When a (101)-oriented surface of TiIrPtAl (I-4m2) (top layer half a layer of Pt, then Ti) is calculated with r²SCAN, the work function is 4.18 eV.
When the (010) surface of ZrAu3 (Pmmn) (ending in ZrAu over 2 Au) is calculated with r²SCAN, the work function is 3.64 eV.
When a (101)-oriented surface of Sr2As (I4/mmm) (top layer half a layer of Sr, then Sr and As) is calculated with r²SCAN+rVV10, the work function is 2.69 eV.
When a (001)-oriented surface of CaIrGe3 (I4mm) (top layer half a layer of Ge, then Ca) is calculated with r²SCAN, the work function is 3.82 eV.
We ran r²SCAN on a (111)-oriented surface of Zr2Al3 (Fdd2) (top layer Al, then Al and Zr) and found that its work function is 4.18 eV.
We ran r²SCAN on the (110) surface of YCu2O4 (I41/a) (ending in O over Y) and found that its work function is 5.00 eV.
We ran r²SCAN on the (100) surface of C15 GdFe2 (Fd-3m) (ending in half a plane of Fe over Gd) and found that its work function is 3.10 eV.
When the (110) surface of CsNa2Si17 (Fd-3m) (ending in 2 Si over Na and 3 Si) is calculated with r²SCAN, the work function is 3.73 eV.
We ran r²SCAN on the (10-11) surface of Gd5Fe2B6 (R-3m) (ending in Gd over 2 B and Fe) and found that its work function is 2.67 eV.
We ran r²SCAN on a (211)-oriented surface of Y3Ni6Ga2 (Im-3m) (top layer Y, then Ni (out of 3 Ni) and Ni6Ga2) and found that its work function is 3.37 eV.
When the (100) surface of Sc6Ru7Al16 (Fm-3m) (ending in Sc4Ru3 over 4 Al) is calculated with r²SCAN, the work function is 3.45 eV.
We ran r²SCAN on the (111) surface of L12 TiPt3 (Pm-3m) (ending in TiPt3 over TiPt3) and found that its work function is 5.25 eV. In experiments on it, the work function is 5.02 eV (single crystal, (111) face, ultraviolet photoelectron spectroscopy).
When the (110) surface of Th6Mg23 (Fm-3m) (ending in half a plane of Mg over 2 Mg) is calculated with r²SCAN, the work function is 3.22 eV.
When a (100)-oriented surface of Mg9InBi2 (P4/mmm) (top layer 6 Mg, then Mg3InBi2) is calculated with r²SCAN, the work function is 3.84 eV.
We ran r²SCAN on the (110) surface of YFeNi4 (Cmmm) (ending in YNi over Ni) and found that its work function is 3.40 eV.
When a (101)-oriented surface of ZrRh4Zn2Ga (P4/mmm) (top layer half a layer of Zn, then Rh) is calculated with r²SCAN, the work function is 4.34 eV.
When the (100) surface of Ti2NbBi (P4/mmm) (ending in half a plane of Ti over NbBi) is calculated with r²SCAN, the work function is 3.27 eV.
When a (10-10)-oriented surface of YPdIn (P-62m) (top layer YPdIn, then In) is calculated with r²SCAN, the work function is 3.79 eV.
When a (101)-oriented surface of TbRu2Ge2 (I4/mmm) (top layer Ge, then Ru) is calculated with r²SCAN, the work function is 4.69 eV.
When the (100) surface of Fe6GaSi (P4/mmm) (ending in Fe3Ga over Fe3Si) is calculated with r²SCAN, the work function is 4.79 eV.
When a (001)-oriented surface of Sc4BiS2 (Cmcm) (top layer ScBi, then Sc) is calculated with r²SCAN, the work function is 3.31 eV.
We ran r²SCAN on a (110)-oriented surface of ErFe4Al8 (I4/mmm) (top layer 2 Al, then 2 Al and ErFe2) and found that its work function is 4.51 eV.
When a (110)-oriented surface of Cu5As2 (Ibam) (top layer Cu, then As) is calculated with r²SCAN, the work function is 4.79 eV.
When a (0001)-oriented surface of ZrAgAl (P-6m2) (top layer Zr, then AgAl) is calculated with r²SCAN, the work function is 2.81 eV.